First-principles data

At the r²SCAN+rVV10 level, trigonal IrSiSe3 (P-31m, No. 162) (temperature: 300) shows a maximum directional lattice thermal conductivity at room temperature from the Boltzmann transport equation with r2SCAN of 30.69 W/m·K, an isotopically pure average lattice thermal conductivity at room temperature (r2SCAN, BTE) of 21.54 W/m·K, a proportion of heat-carrying phonon scattering due to four-phonon interactions in an r2SCAN BTE calculation at room temperature of 3.0 %, a r2SCAN BTE mean free path Λ50 at 50% thermal conductivity accumulation at room temperature of 140.3 nm, a BTE-calculated LTC along the a axis at room temperature using r2SCAN of 30.69 W/m·K and a phonon thermal conductivity along b at room temperature from r²SCAN Boltzmann transport calculations of 30.69 W/m·K. At the r²SCAN level, tetragonal AgCu2Cd2V3O12 (I41/a, No. 88) (temperature: 300) (remark: without scattering by spins) shows a maximum directional lattice thermal conductivity at room temperature from the Boltzmann transport equation with r2SCAN of 1.26 W/m·K, an isotopically pure average lattice thermal conductivity at room temperature (r2SCAN, BTE) of 1.14 W/m·K, a BTE-calculated LTC along the a axis at room temperature using r2SCAN of 1.26 W/m·K, a phonon thermal conductivity along b at room temperature from r²SCAN Boltzmann transport calculations of 1.26 W/m·K and a lattice contribution to the c-axis thermal conductivity at room temperature from Boltzmann transport theory at the r2SCAN level of 0.90 W/m·K. According to r²SCAN+rVV10, chalcopyrite BeGeP2 (temperature: 300, grain: 20) has a maximum directional lattice thermal conductivity at room temperature from the Boltzmann transport equation with r2SCAN of 69.09 W/m·K, an isotopically pure average lattice thermal conductivity at room temperature (r2SCAN, BTE) of 80.18 W/m·K, a proportion of heat-carrying phonon scattering due to four-phonon interactions in an r2SCAN BTE calculation at room temperature of 5.4 %, a r2SCAN BTE mean free path Λ50 at 50% thermal conductivity accumulation at room temperature of 517.6 nm, a BTE-calculated LTC along the a axis at room temperature using r2SCAN of 65.87 W/m·K and a phonon thermal conductivity along b at room temperature from r²SCAN Boltzmann transport calculations of 65.87 W/m·K. According to r²SCAN, Cu3Hg2Ga3Ge4Te16 (P-4) (temperature: 300) has a maximum directional lattice thermal conductivity at room temperature from the Boltzmann transport equation with r2SCAN of 1.64 W/m·K, an isotopically pure average lattice thermal conductivity at room temperature (r2SCAN, BTE) of 1.46 W/m·K, a proportion of heat-carrying phonon scattering due to four-phonon interactions in an r2SCAN BTE calculation at room temperature of 14.1 %, a r2SCAN BTE mean free path Λ50 at 50% thermal conductivity accumulation at room temperature of 69.8 nm, a BTE-calculated LTC along the a axis at room temperature using r2SCAN of 1.35 W/m·K and a phonon thermal conductivity along b at room temperature from r²SCAN Boltzmann transport calculations of 1.35 W/m·K. According to r²SCAN, monoclinic K2SeS4 (C2/c, No. 15) (temperature: 300) has a maximum directional lattice thermal conductivity at room temperature from the Boltzmann transport equation with r2SCAN of 0.84 W/m·K, an isotopically pure average lattice thermal conductivity at room temperature (r2SCAN, BTE) of 0.65 W/m·K, a proportion of heat-carrying phonon scattering due to four-phonon interactions in an r2SCAN BTE calculation at room temperature of 20.5 %, a r2SCAN BTE mean free path Λ50 at 50% thermal conductivity accumulation at room temperature of 5.9 nm, a BTE-calculated LTC along the a axis at room temperature using r2SCAN of 0.82 W/m·K and a phonon thermal conductivity along b at room temperature from r²SCAN Boltzmann transport calculations of 0.57 W/m·K. According to r²SCAN, monoclinic Sr3WO6 (P21/c, No. 14) (temperature: 300) has a maximum directional lattice thermal conductivity at room temperature from the Boltzmann transport equation with r2SCAN of 1.57 W/m·K, an isotopically pure average lattice thermal conductivity at room temperature (r2SCAN, BTE) of 1.46 W/m·K, a proportion of heat-carrying phonon scattering due to four-phonon interactions in an r2SCAN BTE calculation at room temperature of 8.1 %, a r2SCAN BTE mean free path Λ50 at 50% thermal conductivity accumulation at room temperature of 15.6 nm, a BTE-calculated LTC along the a axis at room temperature using r2SCAN of 1.38 W/m·K and a phonon thermal conductivity along b at room temperature from r²SCAN Boltzmann transport calculations of 1.45 W/m·K. At the r²SCAN level, Zn10Ni3O16 (C2/m) (temperature: 300) shows a maximum directional lattice thermal conductivity at room temperature from the Boltzmann transport equation with r2SCAN of 2.95 W/m·K, an isotopically pure average lattice thermal conductivity at room temperature (r2SCAN, BTE) of 2.30 W/m·K, a proportion of heat-carrying phonon scattering due to four-phonon interactions in an r2SCAN BTE calculation at room temperature of 18.6 %, a r2SCAN BTE mean free path Λ50 at 50% thermal conductivity accumulation at room temperature of 22.6 nm, a BTE-calculated LTC along the a axis at room temperature using r2SCAN of 2.80 W/m·K and a phonon thermal conductivity along b at room temperature from r²SCAN Boltzmann transport calculations of 2.13 W/m·K. According to r²SCAN+rVV10, Cu4MgNb2Te8 (I-42m) has a maximum directional lattice thermal conductivity at room temperature from the Boltzmann transport equation with r2SCAN of 4.40 W/m·K. In experiments on InTe (I4/mcm), the thermal conductivity is 0.5 W/(m K) (300 K, lattice part, approximate). According to r²SCAN+rVV10, InTe (P63/mmc) (temperature: 300) has a maximum directional lattice thermal conductivity at room temperature from the Boltzmann transport equation with r2SCAN of 7.70 W/m·K, an isotopically pure average lattice thermal conductivity at room temperature (r2SCAN, BTE) of 5.66 W/m·K, a proportion of heat-carrying phonon scattering due to four-phonon interactions in an r2SCAN BTE calculation at room temperature of 18.3 %, a r2SCAN BTE mean free path Λ50 at 50% thermal conductivity accumulation at room temperature of 104.5 nm, a BTE-calculated LTC along the a axis at room temperature using r2SCAN of 7.70 W/m·K and a phonon thermal conductivity along b at room temperature from r²SCAN Boltzmann transport calculations of 7.70 W/m·K. In experiments on BiSbTe3 (R-3m), the thermal conductivity is 0.6 W/(m K) (single crystal, in the basal plane, 298 K, lattice part, p-type). At the r²SCAN+rVV10 level, rhombohedral BiSbTe3 (R3m, No. 160) (temperature: 300) shows a maximum directional lattice thermal conductivity at room temperature from the Boltzmann transport equation with r2SCAN of 1.81 W/m·K, an isotopically pure average lattice thermal conductivity at room temperature (r2SCAN, BTE) of 1.43 W/m·K, a proportion of heat-carrying phonon scattering due to four-phonon interactions in an r2SCAN BTE calculation at room temperature of 8.0 %, a r2SCAN BTE mean free path Λ50 at 50% thermal conductivity accumulation at room temperature of 20.6 nm, a BTE-calculated LTC along the a axis at room temperature using r2SCAN of 1.81 W/m·K and a phonon thermal conductivity along b at room temperature from r²SCAN Boltzmann transport calculations of 1.81 W/m·K. According to r²SCAN+rVV10, monoclinic GeSiB5 (C2, No. 5) (temperature: 300) has a maximum directional lattice thermal conductivity at room temperature from the Boltzmann transport equation with r2SCAN of 76.47 W/m·K, an isotopically pure average lattice thermal conductivity at room temperature (r2SCAN, BTE) of 78.90 W/m·K, a proportion of heat-carrying phonon scattering due to four-phonon interactions in an r2SCAN BTE calculation at room temperature of 1.4 %, a r2SCAN BTE mean free path Λ50 at 50% thermal conductivity accumulation at room temperature of 642.4 nm, a BTE-calculated LTC along the a axis at room temperature using r2SCAN of 68.19 W/m·K and a phonon thermal conductivity along b at room temperature from r²SCAN Boltzmann transport calculations of 76.47 W/m·K. When HfSiO4 (I41/amd) is measured, the thermal conductivity is 13.3 W/(m K) (polycrystal, 97.6% dense, 303 K, laser flash and hot disk). According to r²SCAN, HfSiO4 (I41/amd) (temperature: 300) has a maximum directional lattice thermal conductivity at room temperature from the Boltzmann transport equation with r2SCAN of 22.22 W/m·K, an isotopically pure average lattice thermal conductivity at room temperature (r2SCAN, BTE) of 20.45 W/m·K, a proportion of heat-carrying phonon scattering due to four-phonon interactions in an r2SCAN BTE calculation at room temperature of 3.2 %, a r2SCAN BTE mean free path Λ50 at 50% thermal conductivity accumulation at room temperature of 88.7 nm, a BTE-calculated LTC along the a axis at room temperature using r2SCAN of 19.36 W/m·K and a phonon thermal conductivity along b at room temperature from r²SCAN Boltzmann transport calculations of 19.36 W/m·K. According to r²SCAN, fergusonite YNbO4 (C2/c) has a maximum directional lattice thermal conductivity at room temperature from the Boltzmann transport equation with r2SCAN of 5.50 W/m·K. At the r²SCAN level, tetragonal SnGeSi2 (I-42d, No. 122) (temperature: 300) shows a maximum directional lattice thermal conductivity at room temperature from the Boltzmann transport equation with r2SCAN of 57.12 W/m·K, an isotopically pure average lattice thermal conductivity at room temperature (r2SCAN, BTE) of 70.71 W/m·K, a proportion of heat-carrying phonon scattering due to four-phonon interactions in an r2SCAN BTE calculation at room temperature of 10.1 %, a r2SCAN BTE mean free path Λ50 at 50% thermal conductivity accumulation at room temperature of 664.8 nm, a BTE-calculated LTC along the a axis at room temperature using r2SCAN of 57.12 W/m·K and a phonon thermal conductivity along b at room temperature from r²SCAN Boltzmann transport calculations of 57.12 W/m·K. At the r²SCAN+rVV10 level, tetragonal Mg2HgZnSe4 (I-42m, No. 121) shows a maximum directional lattice thermal conductivity at room temperature from the Boltzmann transport equation with r2SCAN of 2.49 W/m·K. According to r²SCAN, cubic GaAl3As4 (P-43m, No. 215) (temperature: 300) has a maximum directional lattice thermal conductivity at room temperature from the Boltzmann transport equation with r2SCAN of 48.48 W/m·K, an isotopically pure average lattice thermal conductivity at room temperature (r2SCAN, BTE) of 49.27 W/m·K, a proportion of heat-carrying phonon scattering due to four-phonon interactions in an r2SCAN BTE calculation at room temperature of 11.2 %, a r2SCAN BTE mean free path Λ50 at 50% thermal conductivity accumulation at room temperature of 293.0 nm, a BTE-calculated LTC along the a axis at room temperature using r2SCAN of 48.48 W/m·K and a phonon thermal conductivity along b at room temperature from r²SCAN Boltzmann transport calculations of 48.48 W/m·K.